Simulation summary

Sc5Ru3 in P6_3/mcm; PBEsol; bulk modulus: 107 GPa
ThTaN3 in Pnma; r2SCAN; bulk modulus: 257 GPa
TlHfTe2 in P-3m1; r²SCAN+rVV10; bulk modulus: 41 GPa
BaAl12O19 in P6_3mc; r2SCAN; bulk modulus: 206 GPa
Ge5S6 in R-3m; r²SCAN+D4; bulk modulus: 31 GPa
Pd4Au3Al in I4/mmm; r2SCAN; bulk modulus: 170 GPa
CuGaSeS in Pmm2; r2SCAN; bulk modulus: 78 GPa
YMoN3 in Pna21; r²SCAN+rVV10; bulk modulus: 177 GPa
Ca4GdSe5 in I4/mmm; r2SCAN; bulk modulus: 57 GPa
SrAg2GeTe4 in I222; r²SCAN+rVV10; bulk modulus: 34 GPa
Ga6SnTe10 in C2; r²SCAN+rVV10; bulk modulus: 23 GPa; vs experiment: Ga6SnTe10 (P3121): bulk modulus 21.6 GPa (polycrystal, 97% dense, 298 K, ultrasonic)
YCu2Al in Fm-3m; r2SCAN; bulk modulus: 102 GPa
ScSbSe3 in P2_1/m; r²SCAN+D4; bulk modulus: 31 GPa
Rb2BaBr4 in I-42d; r²SCAN+rVV10; bulk modulus: 22 GPa
Y3Te4 in Pbam; r2SCAN; bulk modulus: 39 GPa
Co2Mn3O8 in Pmn21; r2SCAN; bulk modulus: 172 GPa